First-principles data

formula & symmetry & system & theory & remark & volume [Å³/atom] & experiment \\
\hline
Nb2MoRu4Ag & P4/mmm & - & DFT (PBEsol) & - & 15.1 & - \\
C₆H₈N₂O₃ & C2/c, monoclinic & pressure: 6 GPa & HSE06+D3(BJ) & - & 7.2 & C6H8N2O3 (C2/c) at ambient pressure: volume 9.15 Å³/atom (120 K, diffraction) \\
Mg₃HgN₂O & P4/mmm, tetragonal & - & TM & - & 11.8 & - \\
C10H14O4Pt & P-1 & at 1.5 GPa & HSE06+D3 & - & 8.5 & C10H14O4Pt (P-1) at ambient pressure: volume 9.54 Å³/atom (200 K, diffraction) \\
PbHg₄S₅ & I4/mmm, tetragonal & pressure: 2 GPa & DFT (r2SCAN) & - & 21.6 & - \\
LiAlSe2 & I-42d & -1.6% uniaxial strain along [100] & PET-OMAD-S (machine-learned potential) & - & 22.8 & - \\
Sr₂HfBiO₆ & P-1, triclinic & - & DFT (PBEsol) & doubtful: it relaxed to a cell whose proportions differ from the given one's by over 8% & 14.5 & - \\
Au₂Cu & Cmcm, orthorhombic & - & DFT (PBEsol) & - & 15.2 & - \\
FrRb₂VTe₄ & I-42m, tetragonal & - & SOGGA11 & - & 59.0 & - \\
KYbBr₃ & Pm-3m, cubic & - & MACE-MPA-0 (machine-learned potential) & - & 37.0 & - \\
Sm2FeGe4 & Amm2 & - & hybrid DFT (HSE06) & - & 21.1 & - \\
α-Ti₃AlC₂ & - & -2% (11-20) biaxial strain & DFT (r2SCAN) & - & 12.3 & - \\
Sn₃GeC₁₀ & R3m, rhombohedral & - & DFT (PBEsol) & - & 11.0 & - \\
tetradymite-type Bi₂Te₂Se & - & - & GFN1-xTB (tight binding) & - & 28.5 & - \\
Fe₂Co₂Al₃Si & P4/mmm, tetragonal & P4/mmm chemical order, 17% hetero-pairs & PET-OMat-S (machine-learned potential) & - & 11.5 & - \\
TlAgMnSnI6 & R3 & - & hybrid DFT (HSE06) & - & 38.7 & - \\
InAl₃SbAs₃ & P3m1, trigonal & - & PET-OMat-S (machine-learned potential) & - & 26.6 & - \\
Sc₂Ge₂O₇ & C2/m, monoclinic & pressure: 9 GPa & hybrid DFT (HSE06) & - & 11.8 & - \\
AuZn₅Ga₄ & R-3m, rhombohedral & - & PET-MAD-S 1.6 (machine-learned potential) & - & 16.2 & - \\
BiSb₃Te₆ & C2/m, monoclinic & C2/m chemical order, 47% hetero-pairs & DFT (PBEsol) & - & 31.0 & - \\
ZrV₅Cr₂ & I4/mmm, tetragonal & - & r2SCAN+rVV10 & - & 13.6 & - \\
FeZn₆ & Fm-3m, cubic & - & DFT (LDA) & - & 13.4 & - \\
C₆H₁₆Al₂Cl₄N₂ & P-1, triclinic & -1% [010] uniaxial strain & r2SCAN+D3(BJ) & - & 11.1 & - \\
BaZnPb2 & I4/mmm & - & MACE-MPA-0 (machine-learned potential) & - & 31.2 & - \\